- monoclinic Sr2GeTe4 (space group P21/m, no. 11): GGA-PBEsol (remark: doubtful: the gap is so narrow that the bands may be crossed or inverted) theoretical smallest direct gap 0.250 eV
- orthorhombic Ga2Al3PAs4 (space group Imm2, no. 44), at the lattice parameters of In2Al3PAs4: HSE06 hybrid DFT theoretical smallest direct gap 1.634 eV
- orthorhombic PbPtO3 (space group Cmcm, no. 63): QSGW theoretical smallest direct gap 2.345 eV
- monoclinic BeZnHgSe3 (space group Cm, no. 8): GLLB-SC theoretical smallest direct gap 1.698 eV
- orthorhombic YbI2 (space group Pnnm, no. 58): r2SCANh (remark: 4f levels left out) theoretical smallest direct gap 4.716 eV, median energy of the optical transitions 8.022 eV
- orthorhombic Ga4SnSb2Te (space group Fmm2, no. 42), (001) in-plane biaxial strain of +0.8%: HSE06 hybrid DFT theoretical smallest direct gap 0.272 eV, energy relative to the unstrained cell 1.251 meV/atom, mean in-plane stress, positive in tension 0.870 GPa
- Sc2S2Se (space group R-3m): HSE06+D3(BJ) theoretical smallest direct gap 3.276 eV
- hexagonal Zn4AlGaO7 (space group P63/mmc, no. 194): rMGGAC theoretical smallest direct gap 1.898 eV
- trigonal UBi2O6 (space group P-3m1, no. 164), +3% (0001) biaxial strain, out-of-plane dimension fixed: HISS theoretical smallest direct gap 3.897 eV, hole mass (harmonic mean over directions) 1.819 m_e
- tetragonal InAl4As4Sb (space group I-4m2, no. 119), pressurized to 8 GPa: HSE06 hybrid DFT theoretical smallest direct gap 1.688 eV, median energy of the optical transitions 5.114 eV
- cubic BaZrF6 (space group Fm-3m, no. 225): GGA-PBEsol theoretical smallest direct gap 7.092 eV
- rhombohedral ordered Ga0.25Al0.75N (space group R3m, no. 160): DD-r2SCANH theoretical smallest direct gap 5.205 eV; vs experimental value: Ga0.25Al0.75N (alloy, wurtzite, P63mc): band gap 5.25 eV (film, 300 K, deep-UV photoluminescence)
- monoclinic SrTa2O6 (space group C2/m, no. 12), (100) in-plane biaxial strain of +0.5%: GGA-PBEsol theoretical smallest direct gap 4.037 eV; vs experimental value: unstrained SrTa2O6 (orthorhombic, Pnma): band gap 4.4 eV
- tetragonal In7AsSb6 (space group I-4m2, no. 119): HSE06 hybrid DFT theoretical smallest direct gap 0.231 eV
- monoclinic ordered AlI0.5Br0.5 (space group C2/m, no. 12): rev-vdW-DF2 theoretical smallest direct gap 0.622 eV
- monoclinic Mg2TeO5 (space group C2/c, no. 15): HSE06 hybrid DFT theoretical smallest direct gap 4.550 eV
- Y4Ag4Se3STe4 (space group Pm): r2SCAN+D3(BJ)-ATM theoretical smallest direct gap 2.018 eV
- Zr2N2O (space group I4/mmm), +3% biaxial strain in the (100) plane, other dimensions held: GW (G0W0 from HSE06) theoretical smallest direct gap 3.296 eV
- LaAlCl6 (space group C2), on the lattice of YAlCl6: HSE06+D3 theoretical smallest direct gap 5.926 eV
- tetragonal Cs2PdMgBr6 (space group I4/mmm, no. 139): GGA-PBEsol theoretical smallest direct gap 0.594 eV
- monoclinic KAuPSe3 (space group C2/m, no. 12): DFT-LDA theoretical smallest direct gap 1.033 eV; vs experimental value: band gap 1.93 eV (powder, 295 K, diffuse reflectance absorption edge)
- rhombohedral MgLa2SnO6 (space group R-3, no. 148): DSH theoretical smallest direct gap 7.133 eV
- stannite Cu2ZnSnSe4, applied [110]–[001] shear of +4.5%: B3PW91 (remark: doubtful: the step to a band edge, which was taken from another method's bands, may not hold here) theoretical smallest direct gap 0.814 eV; vs experimental value: unstrained Cu2ZnSnSe4 (tetragonal (kesterite or stannite), I-4): band gap 0.93 eV (300 K, spectroscopic ellipsometry)
- triclinic C7H10O5 (space group P1, no. 1), pressurized to 4 GPa: mBJ theoretical smallest direct gap 6.693 eV